With GGA-PBEsol, we obtain for NaMo6Se8 (No. 148) (at 8 gigapascals) a lattice constant a of 9.061 Å, a lattice constant c of 11.53 Å, a density of 7.480 g/cm³, a mean distance to the nearest neighbour of 2.501 Å, a shortest distance from Mo to its first shell of neighbours of 2.483 Å and a longest distance from Mo to its first shell of neighbours of 2.767 Å. Experimentally, NaMo6Se8 (R-3) at ambient pressure has a = 9.572, c = 11.716 Å (300 K, diffraction).